DFT results

RPBE energies in a Boltzmann average over cells with 0 to 3 CO gives the Pt₃Sn/Ru/Pt(111) system at a strain of −2% and a temperature of 150 °C a CO surface coverage of 0.00 ML.
r²SCAN+rVV10 gives BiK₃O₄ (P2/c, monoclinic) a theoretical density of 4.78 g/cm³, an energy relative to the most stable decomposition products of -47 meV atom⁻¹ and a cohesive energy of 3.58 eV/atom.
hybrid DFT (HSE06) predicts that InY₃Na₄O₈ (C2, monoclinic) has a calculated energy gap of 5.0 eV.
DFT-PBEsol predicts that Ir₃YB₂ (P6/mmm, hexagonal) has an atomic volume of 13 Å^3/atom. Measurements on Ir3YB2 (C2/m) find a volume of 13.18 Å³/atom (diffraction).
VASP (PBEsol with hybrid band edges) gives ZnTe, doped with 10^17.1 cm⁻³ As, grown at 700 °C with anion share 0.5 (remark: in holes, at the solubility limit) a log₁₀ of the upper limit on doping in cm⁻³ of 18.28.
RPBE predicts that a Ru₂PrP₂(001) slab (I4/mmm, tetragonal) has a ΔE_ads of undissociated N₂ at the RPBE level of -0.47 eV.
DFT (r2SCAN) predicts that Ga₃Cu₅S₇ (P1, triclinic) has an atomic volume of 18 Å^3/atom.
r²SCAN+rVV10 gives Ti₂HfBa₃O₉ (Cm, monoclinic) an atomic volume of 13 Å^3/atom.
the Bethe-Salpeter equation (on r²SCAN's bands, from HSE06's gap) gives ThCl₄ (I4₁/a, tetragonal) (gap: HSE06) a first optically allowed excitonic transition energy (using the HSE06 bandgap) of 4.49 eV.
DFT (r2SCAN) predicts that Gd₂CF (R3̄m, rhombohedral) has an atomic volume of 17 Å^3/atom.
DFT-PBE predicts that Os₂LaP₂ (I4/mmm, tetragonal) has a net magnetization of 0.0 μ_B/atom.
DFT (r2SCAN) predicts that the (001) surface of Y2Ni6In (I41/amd) (another cut, no spin) has a surface energy γ of 1.7 J/m².
hybrid DFT (HSE06) predicts that Li2PdCl6 (C2/m) has a calculated smallest direct gap of 2.22 eV.
r²SCAN+rVV10 gives PdZnSb₂F₁₆ (P1̄, triclinic) a net magnetization of 0.0 μ_B/atom.
r²SCAN+rVV10 gives PbPt₂Y (P6₃/mmc, hexagonal) a theoretical density of 13.73 g/cm³, an energy relative to the most stable decomposition products of 48 meV atom⁻¹, a cohesive energy of 5.77 eV/atom and a Fermi-level density of states of 0.47 per eV per atom.
r²SCAN+rVV10 gives Ba₂SbH (R3̄m, rhombohedral) an atomic volume of 33 Å^3/atom.
DFT-PBE gives an Ag₂SrGe₂(112) slab (I4/mmm, tetragonal) a surface energy γ of 0.7 J/m².
hybrid DFT (HSE06) gives GaCu₂LaSe₄ (I4̄2m, tetragonal) a calculated energy gap of 0.9 eV.
hybrid DFT (HSE06) predicts that NaCuH2 (I-42d) has a calculated energy gap of 2.7 eV.
DFT (r2SCAN) predicts that Cu₄Np₂As₅ (I4/mmm, tetragonal) has an E_form of -0.6 eV/atom.
DFT (r2SCAN) predicts that Al₃Pd₂Ac (Cmcm, orthorhombic) has an atomic volume of 20 Å^3/atom.
VASP (PBE) predicts that the SiO₂(0.7 nm)/HfO₂(1.8 nm)/ZrN structure having 1 Al and 2 Zr in its capping plane, 3 atom(s) missing from its oxygen plane and 4 missing from its contact plane has a gate threshold voltage of 0.268 V, a log10 gate leakage of -3.75 A/cm², a sheet carrier concentration in the channel of 6.54 10¹²/cm² and a gate effective work function of 4.47 eV.
HSE (33% exact exchange) defect energies in mass action predicts that GaAs grown in a hydrogen ambient (10^−1 bar, 550 °C, anion share 0.55) with Be at a doping level of 10^18.2 cm⁻³ and given a post-growth anneal at 400 °C has a common logarithm of the number of holes per cubic centimeter of 18.20 and a dopant chemical potential relative to saturation of -0.440 eV.
DFT (r2SCAN) gives PtCdSi (P4/nmm) an atomic volume of 19 Å^3/atom.